First-principles data

PET-OMat-S (machine-learned potential) predicts that scandium gallium aluminum nitride (ScGa3Al4N8) (R-3m) has an elastic stiffness coefficient c44 of 124.4 GPa, a highest phonon frequency at q = 0 for the cell used in the calculation of 716.8 1/cm, a mixing enthalpy with respect to R-3m ScAlN2 and R-3m GaAlN2 of 10.59 meV/atom, an isotropic Poisson ratio (VRH) of 0.216, a polycrystalline longitudinal sound velocity of 8.840 km s⁻¹ and a shear sound speed (polycrystalline) of 5.320 km s⁻¹.
Measurements on ZrO2 (P42/nmc) find a band gap of 5.8 eV (tetragonal). revTPSS gives zirconium oxide (ZrO2) (P42/nmc) a calculated largest energy gap near the Fermi level of 4.165 eV and a calculated HOMO-LUMO energy gap ΔEHL of 4.165 eV.
GGA-PBE gives a (001)-oriented film of indium telluride (InTe) (about 9 Å thick) a cell length a of 4.441 Å, a mean nearest-neighbour distance of 3.109 Å and a thickness between the outermost atoms of 6.640 Å.
GGA-PBEsol gives the (0001) surface of GaAlO3 (R-3) (8.8 Å film) a mean nearest-neighbour distance of 1.855 Å, a film thickness measured between the outermost atomic centers of 6.869 Å and a shortest interatomic contact of 1.775 Å.
GGA-PBE predicts that the (11-20) surface of calcium cadmium arsenide (CaCd2As2) (P-3m1) (6.7 Å film) has an E_surf of 0.63 J/m2.
PET-OMat-S (machine-learned potential) predicts that a neutral Pd vacancy (6-fold site) in LaPd5 (P6/mmm) (36-atom cell, Pd-rich) has a ΔEf of 0.96 eV.
In the lab, In2O3 (Ia-3) shows an electron affinity of 4.45 eV. GGA-PBE gives the (100) surface of indium oxide (In2O3) (C2/m) (5.8 Å film) a conduction band minimum below the vacuum level of 5.44 eV.
GGA-PBEsol gives Cd2As3P (C2) a density of 5.591 g/cc, a mean nearest-neighbour distance of 2.433 Å, a cell length a of 8.967 Å, a unit-cell parameter b of 8.009 Å, a lattice parameter c of 4.605 Å and an angle between the a and c axes of the conventional cell of 120.3 degrees.
Experiment gives MoTe2 (P63/mmc) an electron affinity of 4.14 eV (film, 5.6 nm, UPS valence edge combined with the Tauc gap). HSE06@PBE predicts that a 2D form of 2H-MoTe2 (2 layers) has a conduction band minimum below the vacuum level of 3.54 eV.
GGA-PBEsol gives a neutral Ta vacancy (site 2 of 2) in tantalum carbide (TaC) (P63mc) (32-atom cell) a density of states within about 0.4 eV of the Fermi energy of 0.382 states/eV per atom.
GGA-PBE gives a (100)-oriented PbSi2Ge3 surface (I-4m2) (4.1 Å film) an E_surf of 0.58 J/m2.
GGA-PBEsol predicts that a (110)-oriented film of cesium platinum bromide (Cs2PtBr6) (about 8 Å thick, with F for the outermost Br) has an ionisation energy of 5.81 eV.
GGA-PBEsol gives the (11-20) surface of magnesium zinc telluride (MgZnTe2) (R3m) (8.8 Å film) a calculated VBM–CBM gap of 2.09 eV.
GGA-PBEsol gives AgCuAl3 intermetallic (P3m1) a cell length a of 4.224 Å, a lattice parameter c of 5.197 Å, a density of 5.218 g/cc, a mean nearest-neighbour distance of 2.506 Å and a shortest interatomic contact of 2.465 Å.
MACE-MPA-0 (machine-learned potential) gives WPtPd intermetallic (Imm2) a Hill shear modulus of 131.5 GPa, an E_VRH of 343.6 GPa, an isotropic Poisson ratio (VRH) of 0.307, a polycrystalline longitudinal sound velocity of 5.186 km s⁻¹, a shear sound speed (polycrystalline) of 2.738 km s⁻¹ and a θD from the mean sound velocity of 367.0 K.
GGA-PBE predicts that a 2D form of Sb2Se2Te (under -1.5% of biaxial strain in its plane) has a calculated largest energy gap near the Fermi level of 0.804 eV and a calculated HOMO-LUMO energy gap ΔEHL of 0.804 eV.
r²SCAN gives the (11-20) surface of niobium molybdenum nitride (NbMoN2) (P-6m2) (4.3 Å film) a WF of 3.80 eV.
PW91 gives the (010) surface of yttrium scandium indium nitride (YScInN3) (Imm2) (7.1 Å film) an ionisation energy of 3.76 eV.
r²SCAN gives the (100) surface of Al5P3As2 (Imm2) (7.9 Å film) a conduction band minimum below the vacuum level of 4.26 eV.
As measured, HfSiO4 (amorphous) has a band gap of 6.0 eV. r2SCAN+rVV10 gives HfSiO4 (Cmmm) a calculated VBM–CBM gap of 2.46 eV.
GGA-PBE predicts that the (100) surface of titanium nickel germanide (TiNiGe) (Pnma) (12.2 Å film) (remark: doubtful: it includes the strain energy of another functional's geometry) has an E_surf of 2.43 J/m2.
PET-OMAD-S (machine-learned potential) gives Ga2Al3As2Sb3 (Cm) (remark: without LO-TO splitting) a highest-frequency Γ mode without LO–TO splitting of 334 1/cm.
PET-MAD-S 1.6 (machine-learned potential) gives a neutral N interstitial in fcc Cu (27-atom cell, from the pure elements) a ΔEf of 2.00 eV.
MACE-MPA-0 (machine-learned potential) gives Al substituting for Ga in Co3Ga intermetallic (P63/mmc) (1 in 6) a substitution energy E_sub of -0.47 eV.